{"compound": "ScAlN2", "space_group": "R-3m", "system": "at 5 GPa", "method": "PET-OMAD-S (machine-learned potential)", "volume per atom [Å^3/atom]": 9.5}
{"compound": "Mo4AsP7", "space_group": "P3m1", "method": "DFT-r2SCAN", "volume per atom [Å^3/atom]": 16.7}
{"compound": "wurtzite GaN", "space_group": "P63mc", "method": "vdW-DF3-opt2", "volume per atom [Å^3/atom]": 11.5, "observed": "volume 11.52 Å³/atom (diffraction)"}
{"compound": "rock-salt calcium monoselenide", "space_group": "Fm-3m, cubic", "method": "LDA+SOC", "volume per atom [Å^3/atom]": 24.4}
{"compound": "CaF6NaRb2", "space_group": "Fm-3m, cubic", "system": "under 6 GPa pressure", "method": "r2SCAN+D3(BJ)", "volume per atom [Å^3/atom]": 15.2}
{"compound": "NiAs-type niobium(II) sulfide", "method": "DFT-HSE06", "volume per atom [Å^3/atom]": 15.2, "observed": "volume 15.42 Å³/atom (diffraction)"}
{"compound": "elemental tantalum (Ta)", "space_group": "Im-3m, cubic", "method": "vdW-DF3-opt1", "volume per atom [Å^3/atom]": 17.7, "observed": "volume 18.06 Å³/atom (diffraction)"}
{"compound": "In5N4P", "space_group": "R3m", "method": "GFN1-xTB (tight binding)", "volume per atom [Å^3/atom]": 19.1}